Simulation summary

At the optB88-vdW level, GaP (gallium phosphide) (lattice fixed to that of GaAs) (remark: without LO-TO splitting) shows a maximum zone-center phonon frequency (no LO-TO splitting) of 295 cm⁻¹. As measured, unstrained GaP (zinc blende, F-43m) has a highest zone-centre phonon of 367 cm⁻¹ (Raman spectroscopy).
At the LDA level, a nanosheet of TaSnS3Se shows a D(E) averaged from about 0.2 eV below to about 0.2 eV above EF of 0.390 states/eV per atom.